First-principles data

crystal  space group  system  functional  remark  result  experimental value
Y2SnSe4  C2/m  -  LDA  -  formation energy -1.43 eV/atom  -
Ti2RuCu  Fm-3m  -  PBEsol  -  frequency of the lowest Γ-point optical mode (negative values denote imaginary frequencies) 142.7 cm⁻¹; λe-ph 0.388; mean free path le of conduction electrons at 300 K 3.800 nm  -
MgCuInTeS2  Cm  -  MACE-MPA-0 (machine-learned potential)  -  VRH shear modulus G 17.92 GPa; modulus of elasticity (Hill average) 48.28 GPa; highest zone-center phonon frequency of the computed cell 295.8 cm⁻¹; ΔE_mix vs. Cm MgCuInTe3 and Cm MgCuInS3 14.86 meV/atom; isotropic Poisson ratio (VRH) 0.347; longitudinal acoustic velocity (polycrystalline average) 4.221 km s⁻¹  -
HfSeH2  R3m  -0.75% biaxial strain in the (0001) plane  rev-vdW-DF2  -  total energy per atom referenced to zero strain 1.304 meV/atom; average in-plane normal stress (+ tensile, − compressive) -2.423 GPa  -
RbF2  I4/mmm  [100] axis strained by +3%, remaining dimensions unchanged  r2SCAN  -  frequency of the lowest Γ-point optical mode (negative values denote imaginary frequencies) 81.14 cm⁻¹  -
Li3VTe4  P-43m  -  r2SCAN  -  frequency of the lowest Γ-point optical mode (negative values denote imaginary frequencies) 27.67 cm⁻¹  -
BeZnGeSiAs4  I-4  -  PBEsol  without LO-TO splitting  maximum zone-center phonon frequency (no LO-TO splitting) 509 cm⁻¹  -
YAsO2S  P3m1  -  MACE-MPA-0+D3(BJ) (machine-learned potential)  without LO-TO splitting  maximum zone-center phonon frequency (no LO-TO splitting) 485 cm⁻¹  -
Cs5AgO2Te  P4/mmm  -  PBEsol  -  VRH shear modulus G 7.74 GPa; modulus of elasticity (Hill average) 20.55 GPa; elastic stiffness constant C11 33.87 GPa; elastic stiffness constant C12 9.04 GPa; elastic stiffness constant C13 13.71 GPa; elastic stiffness constant C33 39.70 GPa  -
Sn2S  P63/mmc  -  HSE12  -  calculated electronic band gap 0.00 eV  -
Sn4Se3S3  P2/m  -  HSE06  doubtful: it includes the strain energy of another functional's geometry  formation energy -0.33 eV/atom  -
ZnCd3O8  R-3  -  HSE06  -  formation energy -0.56 eV/atom  -
Mg7S2Se2Te3  C2/m  -  PBEsol  -  formation energy -1.10 eV/atom  -
Mg2HgZn5Se8  P3m1  -  evGW0@r2SCAN  -  calculated electronic band gap 1.68 eV  -
anti-ReO3 Cu3N  -  ε_biax = +2.25% in the (001) plane  PBEsol+U  without LO-TO splitting  maximum zone-center phonon frequency (no LO-TO splitting) 718 cm⁻¹  Cu3N (cubic anti-ReO3, Pm-3m): highest zone-centre phonon = 629.1 cm⁻¹ (film, FTIR reflectivity and transmissivity)
CoPdAg2In  P3m1  -  HSE06  -  frequency of the lowest Γ-point optical mode (negative values denote imaginary frequencies) 88.62 cm⁻¹  -